dolomite-type CaB2SnO6 was studied in GW (G₀W₀@PBE), where its calculated smallest valence-to-conduction band gap at the same k-point equals 6.278 eV.
BiLi6AsO8 [P2, no. 3] was studied in PBE, where its calculated smallest valence-to-conduction band gap at the same k-point equals 2.046 eV.
GaAlAsSb [R3m] (-1% biaxial strain in the (10-10) plane) was studied in HSE06@PBE, where its calculated smallest valence-to-conduction band gap at the same k-point equals 1.017 eV.
NbNaO3 [Amm2, no. 38] was studied in PBE, where its calculated smallest valence-to-conduction band gap at the same k-point equals 2.960 eV. Measurements on NbNaO3 (Pbcm) find a smallest direct gap of 4.45 eV (295 K, spectroscopic ellipsometry).
ordered InGa0.5Al0.5O3 [P-6m2, no. 187] (+0.8% uniaxial strain parallel to [0001]) was studied in HSE06@PBE, where its calculated smallest valence-to-conduction band gap at the same k-point equals 3.731 eV.
AuRbSe [Cmcm, no. 63] ([001], [010] shear strain component = +1.5%) was studied in PBE0@PBE, where its calculated smallest valence-to-conduction band gap at the same k-point equals 3.513 eV.
Within GW (G₀W₀@PBE), WSTe [R3m, no. 160] (+1% biaxial strain in (0001), no Poisson relaxation) is found to have a calculated smallest valence-to-conduction band gap at the same k-point of 1.857 eV.
ilmenite-type ZnSiO3 [R-3, no. 148] was studied in r²SCAN+rVV10, where its calculated smallest valence-to-conduction band gap at the same k-point equals 4.909 eV.
A freestanding sheet of PtZrSn2S4Se4 (uniaxially strained in-plane by +3%, normal to a shortest lattice vector, remaining dimensions unchanged) was studied in PBE0@PBE, where its calculated smallest valence-to-conduction band gap at the same k-point equals 1.703 eV.
InTe [P6_3/mmc, no. 194] (+0.75% uniaxial strain parallel to [11-20]) was studied in PBE0, where its calculated smallest valence-to-conduction band gap at the same k-point equals 1.467 eV. In the lab, InTe (P63/mmc) shows a band gap of 1.8 eV (film, 2 layers, scanning tunnelling spectroscopy).
In3BiO6 [R3, no. 146] was studied in HSE06, where its calculated smallest valence-to-conduction band gap at the same k-point equals 3.459 eV.
Within HSE06+D3(BJ), Mg4As2O9 [P-3c1, no. 165] (-3.6% biaxial strain in (0001), no Poisson relaxation) is found to have a calculated smallest valence-to-conduction band gap at the same k-point of 5.525 eV.
Within HSEsol, ordered Ga0.75Al0.25As [P3m1, no. 156] is found to have a calculated smallest valence-to-conduction band gap at the same k-point of 1.122 eV. Measurements on Ga0.75Al0.25As (alloy, F-43m) find a band gap of 1.81 eV (film, 300 K, direct, reflectivity).
SnMgO2 [Aem2] was studied in HSE06@PBE, where its calculated smallest valence-to-conduction band gap at the same k-point equals 2.541 eV.
Within LDA, a sheet of Bi3Sb3SeS2Te6 (-1.6% biaxial strain in its plane) is found to have a calculated smallest valence-to-conduction band gap at the same k-point of 0.982 eV.
Within GW (G₀W₀@PBE), wurtzite SiGe [P63mc] is found to have a calculated smallest valence-to-conduction band gap at the same k-point of 0.802 eV.
PbHgSTe [R3m, no. 160] (P = 2 GPa) was studied in PBE (remark: doubtful: the gap is so narrow that the bands may be crossed or inverted), where its calculated smallest valence-to-conduction band gap at the same k-point equals 0.374 eV.
AlSc2YN4 [P2/m, no. 10] was studied in r²SCAN+rVV10, where its calculated smallest valence-to-conduction band gap at the same k-point equals 0.661 eV.
Within LDA, ordered AlAs0.75Sb0.25 [Amm2, no. 38] is found to have a calculated smallest valence-to-conduction band gap at the same k-point of 0.720 eV.
SnS [Pnma, no. 62] (-2.4% (010) biaxial strain) was studied in GW (G₀W₀@PBE), where its calculated smallest valence-to-conduction band gap at the same k-point equals 0.862 eV. When unstrained SnS (alpha-SnS, orthorhombic Pnma) is measured, the smallest direct gap is 1.3 eV (single crystal, 300 K, spectroscopic ellipsometry).
rhombohedral perovskite NbKO3 was studied in B3PW91, where its calculated smallest valence-to-conduction band gap at the same k-point equals 4.971 eV.
Ge3Cl8 [P2_1/c, no. 14] was studied in HSE06@PBE, where its calculated smallest valence-to-conduction band gap at the same k-point equals 2.457 eV.
Within PBE+D3(BJ), wurtzite GaSb [P6_3mc, no. 186] (remark: doubtful: the gap is so narrow that the bands may be crossed or inverted) is found to have a calculated smallest valence-to-conduction band gap at the same k-point of 0.061 eV. In the lab, GaSb (P63mc) shows a band gap of 0.84 eV (nanostructure, monochromated valence EELS onset).
Within GW (G₀W₀@PBE), β-GaN (+2.4% (110) biaxial strain) is found to have a calculated smallest valence-to-conduction band gap at the same k-point of 2.395 eV. When unstrained GaN (cubic, F-43m) is measured, the band gap is 3.3 eV.